How well do first-principles methods describe chalcopyrite ZnSiP2 (I-42d)?

Electron mass. Calculations give 0.347 m_e with r2SCAN meta-GGA, 0.35 m_e with HSE06 with spin-orbit coupling where it matters, 0.364 m_e with GLLB-SC, 0.352 m_e with TASK, 0.35 m_e with HSE06 with spin-orbit coupling where it matters, over all directions, 0.348 m_e with DFT-LDA, 0.383 m_e with mBJ, 0.341 m_e with WC, 0.35 m_e with DFT (PBE), 0.34 m_e with DFT (PBEsol), 0.333 m_e with HSE06 hybrid DFT, 0.36 m_e with r²SCAN+rVV10 and 0.364 m_e with N12. Measurements give 0.4 m_e (single crystal).

Direct gap. Calculations give 1.62 eV with MS2, 1.50 eV with N12, 1.36 eV with DFT (PBE), 1.99 eV with HSE06 hybrid DFT, 1.70 eV with vdW-DF2, 2.65 eV with PBE0, 1.56 eV with r2SCAN meta-GGA, 1.41 eV with TPSS, 1.33 eV with PBE+D3(BJ), 1.99 eV with M06-SX, 2.06 eV with GW (G0W0 from r²SCAN), 2.01 eV with HSE06@PBE, 1.52 eV with r²SCAN+D3 and 1.27 eV with PBE+D3. Measurements give 2.98 eV (smallest direct gap, chalcopyrite, A transition, pseudodirect material).

Bulk modulus. Calculations give 93.3 GPa with PBE0, 94 GPa with r2SCAN meta-GGA, 84.4 GPa with DFT (PBE), 98.1 GPa with DFT-LDA, 80 GPa with PET-MAD, Reuss's bound at 300 K, on a structure that the potential relaxed and DFT didn't, 91.93 GPa with MACE-MPA-0 (machine-learned potential), 96 GPa with SCAN, 92.7 GPa with DFT (PBEsol), 94.5 GPa with RPA, on the r²SCAN structure, 94.7 GPa with the RPA on the bulk modulus (on r²SCAN's orbitals), 96.9 GPa with revPBE+D3, 72.4 GPa with BLYP, 92.03 GPa with HSE06 hybrid DFT and 87.1 GPa with rev-vdW-DF2. In the lab it is 97.5 GPa (powder).

Band gap. Calculations give 1.17 eV with DFT (PBEsol), 1.20 eV with PBEsol+D3+SOC, 7.50 eV with Hartree-Fock, 2.65 eV with PBE0, 2.05 eV with mBJ, 1.56 eV with r2SCAN meta-GGA, 2.01 eV with LAK, 2.12 eV with GW (G0W0 from r²SCAN), 1.85 eV with MS0, 1.49 eV with N12, 2.00 eV with HSE06 hybrid DFT, 2.16 eV with GW (G0W0 from HSE06), 2.02 eV with DD-RSH-CAM with spin-orbit coupling and 1.19 eV with DFT-LDA. In the lab it is 2.07 eV (chalcopyrite, pseudodirect).

Debye temperature. Calculations give 515.5 K with HSE12s, 487.6 K with PET-OMAD-S (machine-learned potential), 267.1 K with CHGNet 0.3.0 (machine-learned potential), 448.4 K with MACE-MPA-0 (machine-learned potential), 494.3 K with DFT (PBE), 499 K with DFT (PBEsol), 519.1 K with r2SCAN meta-GGA, 514.1 K with DFT-LDA and 511 K with HSE06 hybrid DFT. Measurements give 445 K (chalcopyrite, calorimetric, 0 K value, low-temperature specific heat) and 445.2 K (calorimetric, extrapolated to 0 K).

Highest zone-center phonon (calculated without LO-TO splitting). Calculations give 496 cm⁻¹ with r²SCANh, 467.2 cm⁻¹ with PET-MAD-S 1.6 (machine-learned potential), 482.7 cm⁻¹ with DFT (PBEsol), 460.2 cm⁻¹ with vdW-DF, 494.6 cm⁻¹ with r²SCAN+D3(BJ)-ATM and 487.4 cm⁻¹ with r2SCAN meta-GGA. Experiment gives 494 cm⁻¹ (optical phonon spectroscopy).

Melting point. Calculations give 1347 K with DFT (PBEsol). In the lab it is 1640 K.

Lattice constant c. Calculations give 10.44 Å with r²SCAN+rVV10, 10.45 Å with OFR2, 10.45 Å with AM05, 10.43 Å with r²SCAN0, 10.38 Å with DFT-LDA, 10.5 Å with rev-vdW-DF2, 10.58 Å with rVV10, 10.45 Å with r²SCANh, 10.46 Å with r2SCAN meta-GGA, 10.45 Å with DFT (PBEsol), 10.49 Å with vdW-DF3-opt2, 10.35 Å with HSE06+D3, 10.46 Å with HSE06 hybrid DFT and 10.46 Å with PBE0. In the lab it is 10.44 Å, 10.441 Å (chalcopyrite, 298 K) and 10.451 Å (tetragonal).

Electronic dielectric constant. Calculations give 9.479 with r²SCAN+D3(BJ)-ATM, 8.68 with PBE0, 8.86 with HSE06 hybrid DFT, 8.84 with HSE06+D3, 8.83 with r²SCAN with independent particles and G0W0's gap, on the r²SCAN structure, 10.56 with DFT (PBE), 10.5 with BLYP, 10.9 with DFT-LDA, 9 with HSEsol, 9.77 with r²SCAN with independent particles and r²SCAN's gap, on the r²SCAN structure, 10.8 with DFT (PBEsol), 9.49 with r2SCAN meta-GGA, 10.4 with RPBE and 10.3 with revPBE+D3. Measurements give 9.68 (along c, 300 K, infrared reflectivity), 9.26 (in the basal plane, 300 K, infrared reflectivity), 9.4 (in the basal plane) and 9.6 (in the basal plane).

Static dielectric constant. Calculations give 12.7 with BLYP, 12.4 with DFT (PBE), 12.5 with DFT (PBEsol), 11.2 with r²SCAN+rVV10, 10.4 with HSE06+D3, 12.4 with RPBE, 11.2 with r2SCAN meta-GGA, 10.7 with r²SCANh, 11.15 with r²SCAN+D3(BJ)-ATM, 12.4 with DFT-LDA, 12.1 with PBE+D3, 10.4 with PBE0, 10.8 with B3LYP and 10.6 with HSE06 hybrid DFT. Experiment gives 11.52 (average over crystal directions).